DFT results

Crystal	Space group	System	Theory	Remark	Result	measured
BaSrPd4P4	C2/m	-	PET-OMAD-S (machine-learned potential)	-	G_VRH 48.39 GPa; E_Hill 126.4 GPa	-
rhombohedral In₃GaAs₂Bi₂	R3m	-	PET-OMAD-S (machine-learned potential)	-	G_VRH 17.71 GPa; E_Hill 46.75 GPa; elastic constant C11 68.92 GPa; elastic constant C12 31.96 GPa; elastic constant C13 27.21 GPa; elastic constant C33 79.46 GPa	-
rhombohedral ZnSnBi₂	R3m	-	PET-MAD-S 1.6 (machine-learned potential)	-	G_VRH 17.01 GPa; E_Hill 44.18 GPa; elastic constant C11 68.11 GPa; elastic constant C12 27.54 GPa; elastic constant C13 19.94 GPa; elastic constant C33 59.58 GPa	-
MnCoPtPd	Pmmm	-	MACE-MPA-0 (machine-learned potential)	-	G_VRH 80.63 GPa; E_Hill 209.9 GPa; isotropic Poisson ratio (VRH) 0.302; polycrystalline longitudinal sound velocity 4.823 km s⁻¹; polycrystalline transverse sound velocity 2.571 km s⁻¹; Debye temperature ΘD from the average sound velocity 353.6 K	-
cubic InB₃N₄	P4̄3m	-	RPBE+D3	-	G_VRH 145.6 GPa; E_Hill 368.5 GPa; elastic constant C11 438.9 GPa; elastic constant C12 173.0 GPa; elastic constant C44 154.7 GPa	-
cubic Ge	Ia3̄	-	PET-OMat-S (machine-learned potential)	-	G_VRH 33.55 GPa; E_Hill 83.25 GPa; energy difference ΔE with respect to the Cmcm phase 41.40 meV per atom; isotropic Poisson ratio (VRH) 0.241; Vickers hardness HV from an empirical formula 5.066 GPa; polycrystalline longitudinal sound velocity 4.214 km s⁻¹	Ge (Fd-3m): shear modulus = 54.5 GPa (isotropic aggregate from single-crystal data), Young's modulus = 131.6 GPa (isotropic aggregate from single-crystal data), Knoop hardness = 7.65 GPa, longitudinal speed of sound = 5.41 km/s; Ge (diamond, Fd-3m): Poisson's ratio = 0.27 (300 K)
monoclinic Pb₃C₂Ge	Cm	-	PET-OMat-S (machine-learned potential)	-	G_VRH 29.80 GPa; E_Hill 76.33 GPa; isotropic Poisson ratio (VRH) 0.281; polycrystalline longitudinal sound velocity 3.387 km s⁻¹; polycrystalline transverse sound velocity 1.869 km s⁻¹; Debye temperature ΘD from the average sound velocity 217.1 K	-
CuAu-ordered GaAs₀.₅Sb₀.₅	P4̄m2	-	r2SCAN	-	G_VRH 39.80 GPa; E_Hill 98.48 GPa; elastic constant C11 122.2 GPa; elastic constant C12 21.37 GPa; elastic constant C13 43.50 GPa	-
MgZnO2	I-42d	-	PBE	-	G_VRH 43.37 GPa; E_Hill 116.3 GPa; elastic constant C11 147.2 GPa; elastic constant C12 108.3 GPa; elastic constant C13 108.5 GPa	-
trigonal BaCd₂Sb₂	P3̄m1	-	PET-MAD-S 1.6 (machine-learned potential)	-	G_VRH 19.58 GPa; E_Hill 50.38 GPa; elastic constant C11 75.44 GPa; elastic constant C12 22.22 GPa; elastic constant C13 23.99 GPa; elastic constant C33 63.63 GPa	-
Fe6PtNi	P4/mmm	-	PET-OMat-S (machine-learned potential)	doubtful: it relaxed to a cell whose proportions differ from the given one's by over 8%	G_VRH 49.12 GPa; E_Hill 131.5 GPa; elastic constant C11 187.8 GPa; elastic constant C12 86.13 GPa; elastic constant C13 128.8 GPa; elastic constant C33 158.6 GPa	-
orthorhombic Ga₆P₅As	C222	-	PET-OMat-S (machine-learned potential)	-	G_VRH 47.46 GPa; E_Hill 116.9 GPa; isotropic Poisson ratio (VRH) 0.232; Vickers hardness HV from an empirical formula 7.166 GPa; polycrystalline longitudinal sound velocity 5.684 km s⁻¹; polycrystalline transverse sound velocity 3.359 km s⁻¹	-
Sr2ZrSnO6	P4/mmm	at 8 GPa	LDA	-	G_VRH 108.4 GPa; E_Hill 277.3 GPa; elastic constant C11 418.2 GPa; elastic constant C12 99.37 GPa; elastic constant C13 104.1 GPa	-
Ca2As	I4/mmm	-	PBE	doubtful	G_VRH 30.50 GPa; E_Hill 72.50 GPa; elastic constant C11 70.89 GPa; elastic constant C12 14.77 GPa; elastic constant C13 19.07 GPa; elastic constant C33 109.6 GPa	-
cubic HfSiO₄	F4̄3m	-	PBE	-	G_VRH 22.02 GPa; E_Hill 61.83 GPa; elastic constant C11 127.0 GPa; elastic constant C12 97.57 GPa; elastic constant C44 28.86 GPa	HfSiO4 (I41/amd): Young's modulus = 297 GPa (powder, nanoindentation)
rhombohedral ordered Sc₀.₅Al₀.₅N	R3̄m	-	PET-OMat-S (machine-learned potential)	-	G_VRH 140.7 GPa; E_Hill 346.9 GPa; elastic constant C11 437.9 GPa; elastic constant C12 126.0 GPa; elastic constant C13 87.46 GPa; elastic constant C33 468.2 GPa	-
WMoO6	Fm-3m	-	PET-OMat-S (machine-learned potential)	-	G_VRH 118.1 GPa; E_Hill 297.2 GPa; elastic constant C11 538.4 GPa; elastic constant C12 38.41 GPa; elastic constant C44 67.68 GPa	-
RbTlSnF6	P3m1	-	PBE	-	G_VRH 6.05 GPa; E_Hill 16.41 GPa; elastic constant C11 35.89 GPa; elastic constant C12 17.72 GPa; elastic constant C13 10.89 GPa	-
cubic SrZrO3	Pm-3m	-	LDA	-	G_VRH 98.62 GPa; E_Hill 249.4 GPa; elastic constant C11 371.7 GPa; elastic constant C12 78.76 GPa; elastic constant C44 75.30 GPa	SrZrO3 (perovskite, Pnma): Young's modulus = 170 GPa
zinc-blende BeS	F4̄3m	-	PBEsol+D3(BJ)	-	G_VRH 69.55 GPa; E_Hill 171.6 GPa; elastic constant C44 87.48 GPa; polycrystalline transverse sound velocity 5.256 km s⁻¹; Debye temperature ΘD from the average sound velocity 727.4 K	-
trigonal GeSi₃C₃Sn	P3m1	-	PET-OMat-S (machine-learned potential)	-	G_VRH 67.15 GPa; E_Hill 171.5 GPa; elastic constant C11 220.7 GPa; elastic constant C12 66.63 GPa; elastic constant C13 76.93 GPa; elastic constant C33 278.8 GPa	-
InS	C2/m	-	PET-OMat-S+D3(BJ) (machine-learned potential)	-	G_VRH 16.35 GPa; E_Hill 42.79 GPa; isotropic Poisson ratio (VRH) 0.308	-
rhombohedral Hg₅Zn₃SSe₇	R3m	-	Stillinger-Weber (force field)	-	G_VRH 22.55 GPa; E_Hill 60.04 GPa; elastic constant C11 98.11 GPa; elastic constant C12 46.45 GPa; elastic constant C13 39.52 GPa; elastic constant C33 88.56 GPa	-
baddeleyite-type TiO₂	P2₁/c	-	PBE	-	G_VRH 78.26 GPa; E_Hill 193.4 GPa; isotropic Poisson ratio (VRH) 0.236; polycrystalline longitudinal sound velocity 7.146 km s⁻¹; polycrystalline transverse sound velocity 4.201 km s⁻¹	TiO2 (rutile, P42/mnm): shear modulus = 111.5 GPa (polycrystal, 298 K), Young's modulus = 283 GPa (ceramic), Poisson's ratio = 0.28, longitudinal speed of sound = 9.15 km/s (polycrystal), transverse speed of sound = 5.14 km/s (polycrystal, Hill average from single-crystal data)